1. Nb₂SSe₃ (P-6m2): PBE+D3(BJ) lattice parameter a 3.398 angstrom, lattice constant c 24.78 angstrom
2. rock salt PbTe: SevenNet-l3i5 (machine-learned potential) polycrystalline shear modulus in the Voigt-Reuss-Hill approximation 21.39 GPa, Young's modulus (Voigt–Reuss–Hill average) 54.31 GPa, elastic constant C11 99.42 GPa, elastic constant C12 9.11 GPa, elastic constant C44 12.30 GPa, Poisson's ratio (Hill) 0.269; vs expt.: shear modulus 23.1 GPa, Young's modulus 56 GPa (cubic, polycrystal, 293 K), C11 108 GPa (303.2 K, measured by Houston et al.), C12 7.64 GPa (single crystal, 303.2 K), C44 13.43 GPa (rock salt, 300 K), Poisson's ratio 0.256 (isotropic average of measured elastic constants)
3. KHg2 (Imma), neutral Hg vacancy, 24-atom cell, K-rich: PBEsol defect formation energy 0.12 eV
4. Co₂Ru(0001) slab (P-3m1), slab thickness = 12.2 Å: PBEsol (remark: not the ground state) ⟨dNN⟩ 2.473 angstrom, slab thickness d between the centres of the outermost atoms 10.18 angstrom, minimum nearest-neighbour distance 2.418 angstrom
5. BiSbTe2Se (R3m), sheet, 2 layers: PBE+D3(BJ) ⟨dNN⟩ 2.979 angstrom, thickness between the outermost atoms 17.22 angstrom, mean spacing of neighbouring layers 9.882 angstrom
6. Hg₂PBr (R3m): PBE+D4 (remark: without LO-TO splitting) top zone-centre optical mode 288 cm⁻¹
7. wurtzite AlP (P63mc), neutral P-on-Al antisite, 48-atom cell, P-rich: SevenNet-l3i5 (machine-learned potential) defect formation energy 0.49 eV
8. Co₄LaTb (F-43m), neutral antisite cobalt on the terbium sublattice, 24-atom simulation cell: PBEsol mean outward NN displacement Δr around the defect -0.072 angstrom, maximum change in position of a host atom 0.098 angstrom
9. NaCs₂Br₃ (P-3m1): HSE06@PBE computed smallest direct gap 5.208 eV
10. Sn₂Zr₂SrBa₃O₁₂ (I4mm): r2SCAN volume per atom 14.3 Å^3/atom
11. InN, slab model of the (110) surface, ca. 8 Å thick: PBE D(E) averaged from about 0.2 eV below to about 0.2 eV above EF 0.232 states/eV per atom
12. vacancy-ordered double perovskite Cs2SnCl6 (Fm-3m), neutral Cs vacancy, 36-atom cell: PBE largest on-site spin moment 0.036 μ_B
13. Al₃Mg₅ (Amm2), zinc incorporated on the aluminum sublattice (site 2 of 3), 1 out of 24: MACE-MPA-0 (machine-learned potential) energy of substitution -0.09 eV
14. rutile HfO₂(001) slab, slab thickness = 8.1 Å: PBE conduction band minimum below the vacuum level 2.04 eV; vs expt.: HfO2 (phase not stated): electron affinity 2.7 eV
15. Li2BaSrB6S12 (P1): PBE0 (remark: doubtful: it includes the strain energy of another functional's geometry) energy relative to the composition-weighted average of LiBaB₃S₆ and LiSrB₃S₆ in their Cc forms 0.243 meV per atom
16. WMoN2 (P-3m1): PET-OMAD-S (machine-learned potential) volume per atom 9.9 Å^3/atom